{"formula": "W4SSe7", "sg": "P3m1", "case": "-1.2% biaxial strain in the (0001) plane", "xc": "GFN1-xTB (tight binding)", "remark": "doubtful", "harmonic average of the effective mass of holes over crystal directions [mₑ]": 1.210}
{"formula": "ordered TaSe0.5S0.5", "sg": "No. 187", "xc": "PBEsol+SOC", "remark": "doubtful: it includes the strain energy of another functional's geometry", "heat of formation [eV/atom]": -0.62}
{"formula": "Sn3AlN", "sg": "Pm-3m", "xc": "optB88-vdW", "DOS within ~0.2 eV of E_F [states/eV per atom]": 0.494}
{"formula": "cubic barium titanate", "sg": "No. 221", "case": "-0.8% (001) biaxial strain", "xc": "rigid-ion Morse (force field)", "atomic volume [Å³ per atom]": 12.7, "expt.": "unstrained BaTiO3 (Pm-3m): volume 12.89 Å³/atom (diffraction)"}
{"formula": "AlGaO6Sc2", "sg": "No. 8", "xc": "PBEsol", "heat of formation [eV/atom]": -2.97}
{"formula": "niccolite (nickel arsenide)", "case": "under uniaxial strain of +1.5% in the [11-20] direction", "xc": "PBE", "unit cell dimension c [Å]": 5.031, "mass per unit volume [g/cm³]": 7.597, "average nearest-neighbor distance [Å]": 2.455, "distance from arsenic to the closest atom in its first coordination shell [Å]": 2.455, "longest As–X distance (X = first-shell neighbor) [Å]": 2.463, "avg. transverse strain ε_T [%]": -0.552, "expt.": "unstrained NiAs (NiAs type, P63/mmc): a = 3.619, c = 5.035 Å; unstrained NiAs (hexagonal, P63/mmc): density 7.57 g/cm³"}
{"formula": "CaNiO4V", "sg": "No. 59", "xc": "PBE+U", "net spin moment [μB per atom]": 0.43}
{"formula": "TiSi5N8", "sg": "I-4", "xc": "LDA", "remark": "doubtful", "electron effective mass [mₑ]": 3.22}
{"formula": "GaAlAsP", "sg": "Cm", "case": "-1.5% uniaxial strain along [100]", "xc": "PBEsol", "calculated band-gap energy [eV]": 1.20}
{"formula": "Fe2Bi2Pb4O13", "sg": "Imm2", "xc": "PBE+U", "atomic volume [Å³ per atom]": 14.8}
{"formula": "WC-type tantalum carbide", "xc": "PBE", "remark": "doubtful: it includes the strain energy of another functional's geometry", "ΔE relative to the B1 phase [meV/atom]": 415.4}
{"formula": "AlGaO3", "sg": "No. 8", "xc": "PBE0@PBE", "calculated band-gap energy [eV]": 5.52, "expt.": "AlGaO3 (alloy, R-3c): band gap 6.45 eV (film, XPS energy-loss onset)"}